Simulation summary

crystal, space group, functional, volume [Å³ per atom], experiment
cubic LiVRhGa, F-43m, DFT-r2SCAN, 13.0, -
LaRu3Ga2, P6/mmm, DFT-r2SCAN, 17.6, -
triclinic C6H9Br2IN2, P-1, r2SCAN+rVV10, 12.7, "volume 13.57 Å³/atom (293 K, diffraction)"
rhombohedral Cs2Rb2BeAs2, R-3m, r2SCAN+rVV10, 40.0, -
orthorhombic CsLi2Br3, Pbcn, r2SCAN+rVV10, 30.0, -
triclinic RbNa2MnBr6, P1, r2SCAN+U+rVV10, 30.8, -
C12H8CuN4O2, P21, r2SCAN+rVV10, 10.5, -
triclinic C14H16N8O4Pt, P-1, r2SCAN+rVV10, 9.9, "volume 10.41 Å³/atom (150 K, diffraction)"
WPdPt14, P4/mmm, DFT-r2SCAN, 15.2, -
tetragonal La2PdAu3Al4, P-4m2, DFT-r2SCAN, 20.5, -
orthorhombic Sr2NiCu3, Fmmm, DFT-r2SCAN, 21.4, -
rhombohedral Li3EuMnN3, R-3, DFT-r2SCAN, 11.2, -